Computed values

Compound & Symmetry & System & Theory & Atomic volume [Å^3/atom] & experimental value \\
\hline
Zr2TiB6 & R-3m & - & DFT (PBEsol) & 9.6 & - \\
RuWN & P4/nmm & - & PET-MAD-S 1.6 (machine-learned potential) & 11.5 & - \\
HfTiWC2 & R3m & - & DFT (PBEsol) & 12.3 & - \\
cubic zinc selenide & - & -1% uniaxial strain parallel to [111] & DFT (PBE) & 24.2 & unstrained ZnSe (F-43m): volume 22.55 Å³/atom (diffraction) \\
zinc-blende hafnium carbide & F-43m & - & DFT (PBEsol) & 15.8 & - \\
CsCl-type LiAg & Pm-3m & +2% biaxial strain in the (110) plane & PET-OMat-S (machine-learned potential) & 16.5 & unstrained LiAg (Pm-3m): volume 15.90 Å³/atom (diffraction) \\
In$_2$PN & P-4m2 & - & revTPSS & 20.5 & - \\
A15 Mo$_3$Ge & - & - & PET-OMat-S (machine-learned potential) & 15.2 & - \\
AlB2-type magnesium diboride & P6/mmm & - & DFT (PBE) & 9.6 & volume 9.68 Å³/atom (diffraction) \\
WSiC2 & P3m1 & - & MACE-MPA-0 (machine-learned potential) & 11.6 & - \\
h-TiAl$_2$ & - & - & SevenNet-0 (machine-learned potential) & 16.0 & volume 16.09 Å³/atom (diffraction) \\
K4ZnAs2 & R-3m & - & DFT (r2SCAN) & 36.4 & volume 36.67 Å³/atom (293 K, diffraction) \\
ZrCu & P4/nmm & - & DFT (PBEsol) & 16.8 & - \\
zinc-blende GaAs & F-43m & -1.5% biaxial strain in the (111) plane & PET-OMat-S (machine-learned potential) & 23.3 & unstrained GaAs (F-43m): volume 22.59 Å³/atom (diffraction) \\
face-centered cubic palladium & - & -1% (001) biaxial strain & DFT (PBEsol) & 14.5 & unstrained Pd (Fm-3m): volume 14.71 Å³/atom (diffraction) \\
KNa$_3$Cl$_4$ & Pm-3m & - & PET-OMAD-S (machine-learned potential) & 24.6 & - \\
titanium & P6/mmm & +1% uniaxial strain parallel to [1-100] & EAM (force field) & 18.2 & unstrained Ti (P63/mmc): volume 17.66 Å³/atom (diffraction) \\
beta-tin germanium & I4$_1$/amd & - & GFN1-xTB (tight binding) & 19.2 & Ge (Fd-3m): volume 22.64 Å³/atom (298 K, diffraction) \\
ScGaAl$_2$N$_4$ & P4mm & +1% uniaxial strain parallel to [001] & DFT (PBEsol) & 9.4 & - \\
β-silicon carbide & - & pressurized to 3 GPa & PET-OMat-S (machine-learned potential) & 10.3 & SiC (F-43m) at ambient pressure: volume 10.35 Å³/atom (diffraction) \\
rutile tin dioxide & P4$_2$/mnm & relaxed from the rutile structure & TPSS & 12.4 & volume 11.91 Å³/atom (diffraction) \\
ScAlN2 & P4/nmm & +2.4% biaxial strain in the (001) plane & PET-OMat-S (machine-learned potential) & 10.5 & - \\
InAl$_2$Sb$_3$ & I-4m2 & - & PET-OMat-S+D3(BJ) (machine-learned potential) & 30.9 & - \\
Heusler LiNi$_2$Sn & - & - & DFT (PBEsol) & 13.0 & volume 13.25 Å³/atom (diffraction) \\